First-principles data

We ran PET-OMat-S (machine-learned potential) on YGdN2 (P4/mmm) and found that its V/N is 15 Å³/atom. When NbTaLi2O6 (Amm2) is calculated with SevenNet-0+D3(BJ) (machine-learned potential), the V/N is 14 Å³/atom. We ran GGA-PBE on SnZr2Sr2BaO9 (Cmmm) and found that its V/N is 14 Å³/atom. We ran DFT-LDA on SnSi4C5 (Cm) and found that its V/N is 11 Å³/atom. When SnGa4Ba (P3m1) is calculated with SevenNet-0 (machine-learned potential), the V/N is 25 Å³/atom. When wurtzite MgTe (P63mc) is calculated with PET-MAD-S 1.6 (machine-learned potential), the V/N is 34 Å³/atom. Experiment gives it a volume of 32.42 Å³/atom (diffraction). When Ni3Ti3O8 (R-3m) is calculated with GGA-PBEsol, the V/N is 10 Å³/atom. We ran PET-OMat-S+D3(BJ) (machine-learned potential) on NbSe2Br2 (P-1) and found that its V/N is 25 Å³/atom. Experiment gives it a volume of 26.08 Å³/atom (diffraction).